| Formula | Space group | Case | Functional | Remark | Result | expt. |
|---|---|---|---|---|---|---|
| Zr5Ge3O | P-31m | Pb substituting for Zr (8-fold site), 1 in 30 | SCAN | doubtful: it includes the strain energy of another functional's geometry | ΔE_sub 3.74 eV | - |
| AlGa₄N₈ScY₂ | Amm2 | - | HSE | - | mean separation ⟨d⟩ between scandium and its 4 closest neighbors 2.066 Å | - |
| PtS₆SnZr | Cm | - | r2SCAN+rVV10 | - | calculated width of the largest electronic gap close to EF 1.373 eV; calculated energy gap between occupied and unoccupied states 1.373 eV | - |
| SrSiO3 | Pm-3m | Rb substituting for Sr, 1 in 8 | TM | - | calculated width of the largest electronic gap close to EF 3.030 eV; calculated energy gap between occupied and unoccupied states 0.000 eV | - |
| ramsdellite O₂Ti | - | - | r²SCAN | - | a-axis length 9.439 Å; unit-cell parameter b 2.967 Å; cell parameter along the c axis 4.879 Å; crystal density 3.882 g/cc; mean nearest-neighbour distance 1.893 Å; mean separation ⟨d⟩ between titanium and its 6 closest neighbors 1.970 Å | a = 9.459, b = 2.958, c = 4.902 Å (diffraction, on the paper's own axes), density = 3.87 g/cm³ (O2Ti-R (ramsdellite)) |
| MnSe₄Sn | P2/m | atomically thin sheet, 3 ML | rVV10 | - | magnetic moment 0.46 μ_B/atom | - |
| BrLaO(100) | P4/nmm | t_film = 12.3 Å | HSEsol | - | calculated Eg 5.11 eV | bulk BrLaO (P4/nmm): band gap = 5.35 eV (powder, diffuse reflectance) |
| Al₂AuBaGe(100) | I4mm | t_film = 6.6 Å | HSE | - | work function 3.47 eV | - |